Calculated properties

With GW (G₀W₀@PBE), we obtain for ordered CaAs0.25P2.75 (No. 1) (+2% biaxial strain in the (100) plane, other dimensions held) a theoretical E_g of 1.83 eV.
With HSE06, we obtain for MgZnSe2 (Cm) a theoretical E_g of 2.91 eV.
With MS-B86bl, we obtain for Zr2AgAl (P4/mmm) (+1.5% uniaxial strain along [110], other dimensions held) a theoretical E_g of 0.00 eV.
With SOGGA, we obtain for InScO3 (R3c) a theoretical E_g of 2.78 eV.
Calculations on BeHgS2 (Pmc21) with HSE06 yield a theoretical E_g of 2.12 eV.
Calculations on ScLu3La4O12 (No. 2) with DD-RSH-CAM yield a theoretical E_g of 7.69 eV.
With r2SCAN, we obtain for Ba3NF3 (Pm-3m) a theoretical E_g of 0.94 eV.
Calculations on Al2In6O (No. 225) (on the lattice of Sc6Al2O) with HSE03 yield a theoretical E_g of 0.00 eV.
Calculations on ordered In0.5Ga0.25Al0.25N (No. 156) with v2-sregTM yield a theoretical E_g of 0.57 eV.
Calculations on ordered AgIn0.5Ga0.5Te2 (No. 121) with HISS yield a theoretical E_g of 0.97 eV. When AgIn0.5Ga0.5Te2 (alloy, I-42d) is measured, the band gap is 1.14 eV (film, optical absorption).
Calculations on YSF (Pnma) with r2SCAN yield a theoretical E_g of 3.21 eV.
With r2SCAN+rVV10, we obtain for B20 nickel monosilicide (-1.2% uniaxial strain along [111]) a theoretical E_g of 0.00 eV. Measurements on unstrained NiSi (Pnma) find a band gap of 0 eV (metallic, no gap).